Computed values

[SCAN0] Cu2Sb2O2SSe [P4mm, No. 99]: calculated energy band gap = 1.66 eV
[MS0] Hf4NbMoSe6Te6 [P1, No. 1]: density of electronic states g(E) within roughly 0.4 eV on either side of the Fermi level = 0.320 states/eV per atom, near-EF spin polarization = 3.33 %, largest single-site spin moment (m_max) = 1.038 μB
[PBEsol+DMFT] YNbN2 [P3m1], P3m1 order with 25% unlike pairs: calculated energy band gap = 0.00 eV
[r2SCAN0] C6H14As4O4Te2 [P-1, No. 2]: calculated energy band gap = 2.20 eV
[hybrid DFT (HSE06)] K2NiF4-type barium orthostannate, +2% uniaxial strain along [110]: unit-cell parameter a = 4.189 Å, unit-cell edge length c = 13.19 Å, calculated density = 6.566 g/cm³, mean nearest-neighbour distance = 2.227 Å, shortest Sn–neighbor distance in the first coordination shell = 2.052 Å, longest Sn bond length in the first coordination shell = 2.095 Å; vs lab value: Ba2SnO4 (I4/mmm): density 6.4 g/cm³ (nanostructure, experimental, nanocrystalline powder, hydrostatic in toluene); unstrained Ba2SnO4 (K2MgF4 type, I4/mmm): a = 4.14, c = 13.295 Å
[GFN1-xTB (tight binding)] AlB3N4 [Imm2] (remark: doubtful: it relaxed to a cell whose proportions differ from the given one's by over 8%): hole effective mass (harmonic mean over directions) = 1.353 m0
[MGGAC] EuOBr [P4/nmm]: largest single-site spin moment (m_max) = 5.906 μB
[HSE06+D3] C3H5N9 [P-1], at 3 GPa: mean atomic volume = 8.5 Å3/atom; vs lab value: C3H5N9 (P-1) at ambient pressure: volume 9.92 Å³/atom (150 K, diffraction)
[DD-r2SCANH] yttrium oxyfluoride (YOF) [R-3m, No. 166], on the lattice of BiOF: calculated smallest valence-to-conduction band gap at the same k-point = 7.763 eV
[DFT (r2SCAN)] AgLi2IrH6 [P-3m1, No. 164]: formation enthalpy = -0.32 eV/atom
[DFT-PBEsol] Li3PTe2S2 [Pc, No. 7]: mean atomic volume = 23.6 Å3/atom
[DFT (r2SCAN)] MoFeIr2 [P4/mmm, No. 123], +2.4% uniaxial strain along [001]: unit-cell parameter a = 3.756 Å, unit-cell edge length c = 3.864 Å, calculated density = 16.34 g/cm³, mean nearest-neighbour distance = 2.656 Å, shortest Mo–neighbor distance in the first coordination shell = 2.656 Å, longest Mo bond length in the first coordination shell = 2.694 Å
[DFT-PBEsol] CrPSiO [Pmc21] (remark: not the ground state): magnetic moment per atom = 1.09 Bohr magnetons per atom
[hybrid DFT (HSE06)] TiNb3C2P2 [P3m1]: formation enthalpy = -1.04 eV/atom
[r2SCAN+D3(BJ)] C4H6 [C2/m, No. 12], -1.5% biaxial strain in the (001) plane: calculated density = 1.051 g/cm³, mean nearest-neighbour distance = 1.115 Å, shortest H–neighbor distance in the first coordination shell = 1.092 Å, longest H bond length in the first coordination shell = 1.093 Å
[DFT (LDA)] Al2SeS [P-3m1]: formation enthalpy = -0.81 eV/atom
[DFT (r2SCAN)] Co8Ru [I4/mmm, No. 139]: calculated density = 9.337 g/cm³, mean nearest-neighbour distance = 2.460 Å, unit-cell parameter a = 7.551 Å, unit-cell edge length c = 3.571 Å, average distance from the Ru site to its 12 nearest neighbors = 2.555 Å
[M06-SX] Cs2ZnCdAs2 [P-4m2, No. 115]: calculated energy band gap = 0.61 eV
[HSE12s] Fe2Pt3Pd7 [C2/m, No. 12], +3.6% shear strain between [010] and [100]: magnetic moment per atom = 0.94 Bohr magnetons per atom
[r2SCAN+rVV10] Mo5Ni2 [C2/m], at 6 GPa: density of electronic states g(E) within roughly 0.2 eV on either side of the Fermi level = 0.763 states/eV per atom
[DFT (LDA)] BeTiIrAl [F-43m]: mean atomic volume = 12.8 Å3/atom
[HSE12] InGaSeTe [R3m, No. 160]: calculated smallest valence-to-conduction band gap at the same k-point = 0.500 eV
[DFT-PBEsol] AlB3Sb4 [R3m, No. 160]: density of electronic states g(E) within roughly 0.2 eV on either side of the Fermi level = 0.150 states/eV per atom
[evGW0@r2SCAN] Li2MoO4 [Fd-3m]: calculated smallest valence-to-conduction band gap at the same k-point = 6.886 eV